DFT results

We ran r2SCAN on Li2HfWO6 (R3, no. 146) and found that its bulk modulus B0 is 127 GPa. When CuAl2AsSe2 (I-4m2, no. 119) is calculated with r2SCAN, the bulk modulus B0 is 73 GPa. We ran r²SCAN+rVV10 on c-BP and found that its bulk modulus B0 is 171 GPa. In experiments on BP (F-43m), the bulk modulus is 172 GPa. When TaRu2 (Pnma) is calculated with r2SCAN, the bulk modulus B0 is 281 GPa. When HgRh2S4 (Fd-3m, no. 227) is calculated with r2SCAN, the bulk modulus B0 is 108 GPa. We ran r2SCAN on Co2FeGa (Fm-3m) and found that its bulk modulus B0 is 203 GPa. We ran PBEsol on Ta5Ga3 (I4/mcm) and found that its bulk modulus B0 is 198 GPa. When NiRhSn4 (I422, no. 97) is calculated with r2SCAN, the bulk modulus B0 is 111 GPa. We ran r2SCAN on Ni7Ge (Cmmm) and found that its bulk modulus B0 is 211 GPa. We ran r2SCAN on PbZrO4 (P2/c, no. 13) and found that its bulk modulus B0 is 150 GPa. We ran r²SCAN+U on Li4Mo3O8 (C2, no. 5) and found that its bulk modulus B0 is 76 GPa. We ran r²SCAN+rVV10 on Ba5Ta4O15 (P-3m1) and found that its bulk modulus B0 is 133 GPa. We ran r2SCAN on Tm2V2O7 pyrochlore and found that its bulk modulus B0 is 220 GPa. When URu2Pt (P4/mmm) is calculated with r2SCAN, the bulk modulus B0 is 258 GPa. We ran r2SCAN on Mg3Ag2 (R-3m) and found that its bulk modulus B0 is 62 GPa. We ran r2SCAN on Fe2CoAl4 (I4/mmm) and found that its bulk modulus B0 is 113 GPa.